DFT results

Within PBEsol, Hf2 O6 Sn1 (#71) is found to have a calculated direct gap E$_{g}$,dir of 1.868 eV.

In experiments on Ta (Im-3m) at ambient pressure, the volume is 18.06 Å³/atom (diffraction). elemental tantalum (#229) (P = 2 GPa) was studied in r2SCAN, where its cell volume per atom equals 18.0 Å³ per atom.

ordered LuIn$_{0.5}$Ga$_{0.5}$Se$_{3}$ (#187) (P = 6 GPa) was studied in PBEsol, where its a-axis lattice constant equals 4.234 Å, its lattice constant c equals 15.66 Å, its density equals 6.885 g/cc, its mean NN distance equals 2.569 Å, its distance from indium to the closest atom in its first coordination shell equals 2.444 Å and its longest center-to-vertex distance in the In coordination polyhedron equals 2.697 Å.

ordered Hf$_{0.5}$Zr$_{0.5}$GeO$_{4}$ (#119) was studied in SCAN, where its conduction-band effective mass equals 0.52 m0.